- TiCoPtAl (space group Pmma): r2SCAN a-axis lattice constant 5.476 angstrom, b lattice parameter 3.679 angstrom, unit-cell parameter c 5.460 angstrom, mass density 9.932 g/cm3, average nearest-neighbor distance ⟨dNN⟩ 2.554 angstrom, avg. distance from Ti to its 12 NNs 2.706 angstrom
- anatase-type SnO2 (space group I41/amd): PBEsol a-axis lattice constant 4.015 angstrom, unit-cell parameter c 10.26 angstrom, mass density 6.051 g/cm3, average nearest-neighbor distance ⟨dNN⟩ 2.065 angstrom, avg. distance from Sn to its 6 NNs 2.071 angstrom; vs expt.: SnO2 (tetragonal, P42/mnm): density 7 g/cm³
- epsilon carbide (Fe3C): PBEsol a-axis lattice constant 4.581 angstrom, unit-cell parameter c 4.256 angstrom, mass density 7.708 g/cm3, average nearest-neighbor distance ⟨dNN⟩ 1.889 angstrom, avg. distance from Fe to its 2 NNs 1.889 angstrom; vs expt.: a = 4.77, c = 4.35 Å (ε); Fe3C (Pnma): density 7.69 g/cm³ (X-ray)
- BaRh3Pb2 (space group P6/mmm): PBEsol a-axis lattice constant 6.032 angstrom, unit-cell parameter c 4.120 angstrom, mass density 11.01 g/cm3, average nearest-neighbor distance ⟨dNN⟩ 2.828 angstrom, avg. distance from Rh to its 8 NNs 2.856 angstrom
- AgCdInS3 (space group Cm): HSE06 a-axis lattice constant 13.74 angstrom, b lattice parameter 4.103 angstrom, unit-cell parameter c 5.915 angstrom, mass density 4.759 g/cm3, average nearest-neighbor distance ⟨dNN⟩ 2.482 angstrom, conventional unit-cell parameter β 115.5 deg
- Zr2WSi2 (space group P4/mbm): r2SCAN a-axis lattice constant 6.698 angstrom, unit-cell parameter c 3.796 angstrom, mass density 8.238 g/cm3, average nearest-neighbor distance ⟨dNN⟩ 2.562 angstrom, avg. distance from Si to its 9 NNs 2.689 angstrom
- Po3Bi2, two-dimensional (2D) nanosheet, double layer, interlayer rotation 180°, Po–Po eclipsed across the interface: HSE06+D3 a-axis lattice constant 4.445 angstrom, average nearest-neighbor distance ⟨dNN⟩ 3.162 angstrom, separation of the outermost nuclei along the surface normal 19.29 angstrom, center-to-center interlayer distance 11.55 angstrom
- TaIr5 (space group C2/m): r2SCAN a-axis lattice constant 8.715 angstrom, b lattice parameter 3.887 angstrom, unit-cell parameter c 5.484 angstrom, mass density 21.52 g/cm3, average nearest-neighbor distance ⟨dNN⟩ 2.729 angstrom, conventional unit-cell parameter β 108.4 deg
- Hf2Sn (space group I4/mmm): r2SCAN a-axis lattice constant 3.663 angstrom, unit-cell parameter c 9.688 angstrom, mass density 12.15 g/cm3, average nearest-neighbor distance ⟨dNN⟩ 3.039 angstrom, avg. distance from Sn to its 14 NNs 3.248 angstrom
- InGa2As2Sb (space group Imm2): r2SCAN a-axis lattice constant 4.199 angstrom, b lattice parameter 12.70 angstrom, unit-cell parameter c 5.969 angstrom, mass density 5.487 g/cm3, average nearest-neighbor distance ⟨dNN⟩ 2.523 angstrom, avg. distance from As to its 4 NNs 2.530 angstrom
- Cu2Al3 (space group P-3m1): r2SCAN a-axis lattice constant 4.100 angstrom, unit-cell parameter c 4.992 angstrom, mass density 4.753 g/cm3, average nearest-neighbor distance ⟨dNN⟩ 2.457 angstrom, avg. distance from Cu to its 11 NNs 2.609 angstrom; vs expt.: a = 4.106, c = 5.094 Å (powder)
- NbGa (space group I4_1/amd): r2SCAN a-axis lattice constant 3.652 angstrom, unit-cell parameter c 19.79 angstrom, mass density 8.185 g/cm3, average nearest-neighbor distance ⟨dNN⟩ 2.528 angstrom, avg. distance from Ga to its 9 NNs 2.679 angstrom
- Co2Ag (space group I4/mmm): PBEsol a-axis lattice constant 2.664 angstrom, unit-cell parameter c 10.63 angstrom, mass density 9.938 g/cm3, average nearest-neighbor distance ⟨dNN⟩ 2.443 angstrom, avg. distance from Ag to its 12 NNs 2.705 angstrom
- Ni3GeTe2, two-dimensional (2D) nanosheet, bilayer, one layer rotated by 180°, Te directly above Ge: r2SCAN+D3(BJ) a-axis lattice constant 3.900 angstrom, average nearest-neighbor distance ⟨dNN⟩ 2.459 angstrom, separation of the outermost nuclei along the surface normal 13.28 angstrom, center-to-center interlayer distance 8.140 angstrom
- Mn2SSe2, sheet: r2SCAN+rVV10 a-axis lattice constant 3.559 angstrom, average nearest-neighbor distance ⟨dNN⟩ 2.504 angstrom, separation of the outermost nuclei along the surface normal 5.907 angstrom
- Sb2S2Te, two-dimensional (2D) nanosheet: HSE06+D3 a-axis lattice constant 3.994 angstrom, average nearest-neighbor distance ⟨dNN⟩ 2.756 angstrom, separation of the outermost nuclei along the surface normal 6.875 angstrom
- C15 TiCo2 (space group Fd-3m): r2SCAN a-axis lattice constant 6.578 angstrom, mass density 7.734 g/cm3, average nearest-neighbor distance ⟨dNN⟩ 2.460 angstrom, avg. distance from Ti to its 16 NNs 2.757 angstrom; vs expt.: a = 6.704 Å (MgCu2 type (C15), Ti-rich side, X-ray diffraction)
- Ni2SnTe2, two-dimensional (2D) nanosheet: r2SCAN+D3(BJ) a-axis lattice constant 3.788 angstrom, average nearest-neighbor distance ⟨dNN⟩ 2.548 angstrom, separation of the outermost nuclei along the surface normal 5.316 angstrom
- ZrNb2Mn (space group P4/mmm): r2SCAN a-axis lattice constant 3.085 angstrom, unit-cell parameter c 7.293 angstrom, mass density 7.944 g/cm3, average nearest-neighbor distance ⟨dNN⟩ 2.748 angstrom, avg. distance from Nb to its 13 NNs 2.935 angstrom
- Cu3FeSe4 (space group P-43m): PBEsol a-axis lattice constant 5.435 angstrom, mass density 5.816 g/cm3, average nearest-neighbor distance ⟨dNN⟩ 2.361 angstrom, avg. distance from Se to its 4 NNs 2.363 angstrom
- LaAuO2 (space group P2/c): HSE06 a-axis lattice constant 3.920 angstrom, b lattice parameter 8.384 angstrom, unit-cell parameter c 5.831 angstrom, mass density 8.364 g/cm3, average nearest-neighbor distance ⟨dNN⟩ 2.223 angstrom, conventional unit-cell parameter β 130.3 deg
- YOs2 (space group Fd-3m): PBEsol a-axis lattice constant 7.500 angstrom, mass density 14.78 g/cm3, average nearest-neighbor distance ⟨dNN⟩ 2.804 angstrom, avg. distance from Y to its 16 NNs 3.144 angstrom
- bcc Cr: r2SCAN a-axis lattice constant 2.819 angstrom, mass density 7.706 g/cm3, average nearest-neighbor distance ⟨dNN⟩ 2.442 angstrom, avg. distance from Cr to its 8 NNs 2.442 angstrom; vs expt.: a = 2.878 Å (bcc), density 7.19 g/cm³ (at STP)
- CaCo2SiGe (space group I4mm): r2SCAN a-axis lattice constant 3.902 angstrom, unit-cell parameter c 10.09 angstrom, mass density 5.594 g/cm3, average nearest-neighbor distance ⟨dNN⟩ 2.419 angstrom, avg. distance from Co to its 4 NNs 2.280 angstrom